Simulation summary

When ZrNCl (R-3m) is calculated with PBE+D3(BJ), the lattice parameter a is 3.602 Å, the cell length c is 27.53 Å, the calculated density is 4.532 g/cm³, the average distance from each atom to its closest neighbor is 2.335 Å and the average spacing between neighboring layers is 9.176 Å. Experiment gives ZrNCl (R-3m) a = 3.604, c = 27.672 Å (diffraction).
We ran PBE on the (11-20) surface of SrPbF4 (No. 166) (t_film = 6.3 Å) and found that its computed minimum direct band gap is 4.566 eV.
We ran SevenNet-0 (machine-learned potential) on the (001) surface of α-zirconium monosilicide (No. 62) (t_film = 5.3 Å) and found that its surface energy σ is 2.0 J/m2.
We ran PBE on Ga2AlAs3 (I-4m2) and found that its V/N is 24 A^3/atom.